Simulation summary

When POBr in P4/nmm, No. 129 is calculated with rev-vdW-DF2, the calculated band gap is 0.77 eV. We ran HSE06 on K2RbCsI4 in P2/m, No. 10 and found that its calculated band gap is 4.80 eV. When Mg2Hg4Te5Se in Cm is calculated with HSE06, the calculated band gap is 0.91 eV. When Mg2SSe in R-3m, No. 166 is calculated with MN15, the calculated band gap is 4.77 eV. When ZnSr2O2Br2 in C2/m, No. 12 ((100) in-plane biaxial strain of -0.5%) is calculated with LDA, the calculated band gap is 3.76 eV. We ran LAK on Cd2Mg2Ca in I4/mmm, No. 139 (keeping the CaMg2Zn2 lattice) and found that its calculated band gap is 0.00 eV. We ran B3PW91 on Zn2Hg3Te5 in I-4m2 and found that its calculated band gap is 0.90 eV. When IrMo in P4/mmm, No. 123 (keeping the VIr lattice) is calculated with HSEsol, the calculated band gap is 0.00 eV. Measurements on unstrained IrMo (Pmma) find a band gap of 0 eV (a metal, no gap). When lead(II) oxide in I4/m, No. 87 is calculated with HISS (remark: doubtful: the k-points may have missed a band edge, or a crossing of bands), the calculated band gap is 2.41 eV. Experimentally, PbO (phase not stated) has a band gap of 1.9 eV (298 K). When YCd2SbO6 in R3 (+0.75% shear strain between [0001] and [11-20]) is calculated with HSE06, the calculated band gap is 3.53 eV. When CaCsP in P4/nmm, No. 129 (under biaxial strain of +1% in the (001) plane, other dimensions fixed) is calculated with BEEF-vdW, the calculated band gap is 1.69 eV. We ran WC on LiIrTe2 in P-3m1 (+2.25% shear strain between [11-20] and [1-100]) and found that its calculated band gap is 0.00 eV. When Al4GaInAs6 in P3m1, No. 156 is calculated with HSE06, the calculated band gap is 1.39 eV. When indium monosulfide in R-3m, No. 166 (+3% shear, axes [11-20] and [0001]) is calculated with HSE06+D3, the calculated band gap is 1.75 eV. When unstrained InS (β, orthorhombic, Pnnm) is measured, the band gap is 2.07 eV (indirect). We ran r2SCAN50 on In2Ga2S3Se in P3m1 (at 3 GPa) and found that its calculated band gap is 3.90 eV. We ran HSE06 on Au2CdSiSe2Te2 in C2 and found that its calculated band gap is 1.36 eV. We ran DD-r2SCANH on ZrSrO2S in P4mm, No. 99 and found that its calculated band gap is 4.88 eV. When ZrSn2S2Se4 in P3m1 (+1.2% uniaxial strain along [0001]) is calculated with HSE06+D3(BJ), the calculated band gap is 1.09 eV. We ran M05-2X on TlNbO3 in P4mm and found that its calculated band gap is 5.97 eV. When AlCoIrSc in I-4m2, No. 119 is calculated with LDA, the calculated band gap is 0.00 eV. When PbSi4GeC4 in Cm is calculated with LDA, the calculated band gap is 0.00 eV. We ran PBEsol+SOC on PdK2S2 in Immm, No. 71 and found that its calculated band gap is 0.96 eV. When NiTa in P4/nmm, No. 129 (under biaxial strain of +1.5% in the (001) plane, other dimensions fixed) is calculated with LDA, the calculated band gap is 0.00 eV. When chalcopyrite silver aluminum sulfide in I-42d, No. 122 (ε_[001] = -1%, uniaxial) is calculated with DD-PBE0, the calculated band gap is 3.40 eV. Experiment gives unstrained AgAlS2 (I-42d) a band gap of 3.13 eV (single crystal, room-temperature gap). We ran optB88-vdW on hexagonal-diamond germanium in P63/mmc, No. 194 (ε_[1-100] = +2%, uniaxial) and found that its calculated band gap is 0.00 eV. We ran HSE06 on V2Sr3O6 in I4/mmm, No. 139 (remark: doubtful) and found that its calculated band gap is 0.79 eV. We ran rVV10 on GaInS2Se in Cmc21, No. 36 (ε_[010] = -1.5%, uniaxial) and found that its calculated band gap is 0.88 eV. When dicobalt boride in I4/mcm, No. 140 ((001) in-plane biaxial strain of +1.6%) is calculated with PBEsol, the calculated band gap is 0.00 eV. In the lab, unstrained Co2B (I4/mcm) shows a band gap of 0 eV (a metal, no gap). We ran HSE06 on MoCa2O5 in C2, No. 5 (at p = 9 GPa) and found that its calculated band gap is 4.45 eV. We ran B1WC on FrBr2 in C2/m, No. 12 and found that its calculated band gap is 3.09 eV. When InCuSTe in I212121, No. 24 is calculated with r²SCAN, the calculated band gap is 0.21 eV. When lithium metagermanate in P212121, No. 19 is calculated with PBEsol, the calculated band gap is 3.43 eV. In the lab, Li2GeO3 (phase not stated) shows an optical gap of 6.0 eV (approximate value, photoluminescence).